Simulation summary

PBE+D3(BJ) predicts that ordered AlTe0.25Se0.5S0.25 [P3m1, #156] has an a of 3.770 Å, a c-axis lattice parameter of 16.33 Å, a ρ of 3.515 g/cm^3, an average nearest-neighbor distance of 2.472 Å, a shortest bond length from S to its first coordination sphere of 2.378 Å and a distance from S to its farthest first-shell neighbor of 2.378 Å.
EAM (force field) gives CoPt2Ni [R-3m] a V/N of 12.8 Å³ per atom.
PBE+D3(BJ) gives alpha-SnO [P4/nmm, #129] (biaxially strained by -1.5% in the (001) plane) a V/N of 17.1 Å³ per atom. Measurements on unstrained SnO (P4/nmm) find a volume of 18.13 Å³/atom (296 K, diffraction).
revPBE+D3(BJ) gives a 2D sheet of ZnCl2 (ε_biax = +1% in plane) a strain energy Es of 1.002 meV atom⁻¹ and a mean normal membrane stress (tension positive) of 0.573 N/m.
GGA-PBEsol gives ZrHf2GeO8 [Pmm2, #25] a calculated Eg^dir of 0.951 eV.
GGA-PBE predicts that a 2D sheet of CaMgCl4 has an ionisation energy of 8.21 eV.
GGA-PBEsol predicts that ordered Cd0.5Zn0.5SnO3 [R3, #146] (R3-ordered, unlike-pair fraction 50%) has a relative energy vs. the R3 ordering with 46% heteroatomic pairs of 47.83 meV atom⁻¹.
r2SCAN+rVV10 gives TaVO5 [P21/m] (at 6 GPa) (remark: doubtful) a me* of 5.12 m0.
LDA predicts that chalcopyrite CuGaSe2 [I-42d] has a V/N of 20.9 Å³ per atom. When it is measured, the volume is 21.76 Å³/atom (293 K, diffraction).
r²SCAN predicts that AlBAs2 [C2/m, #12] has a mean density of states in a window of roughly ±0.4 eV centred on EF of 0.089 states/eV per atom.
GGA-PBEsol predicts that Ti3VSi4 [Pmmm, #47] (biaxially strained by +1% in the (001) plane) has a mean density of states in a window of roughly ±0.2 eV centred on EF of 0.645 states/eV per atom, a strain energy Es of 1.793 meV atom⁻¹ and an average in-plane stress (tensile positive) of 1.808 GPa.
LDA predicts that a 2D sheet of Sb2Se2Te (ε_biax = -0.8% in plane) (remark: doubtful) has a CBM depth below vacuum of 4.81 eV.
GGA-PBE gives NbSiC2 [P6_3mc, #186] a mean density of states in a window of roughly ±0.2 eV centred on EF of 0.446 states/eV per atom.
MACE-MPA-0+D3(BJ) (machine-learned potential) gives Al2S3 [Cc, #9] (biaxially strained by -4.5% in the (001) plane) a V/N of 19.8 Å³ per atom.
r²SCAN gives NbNaOH3 [P-1, #2] (remark: doubtful: it includes the strain energy of another functional's geometry) a formation energy of -0.69 eV per atom.
GGA-PBE predicts that Ga4NiSm [Cmcm, #63] has an a of 4.146 Å, a b of 15.55 Å and a c-axis lattice parameter of 6.597 Å.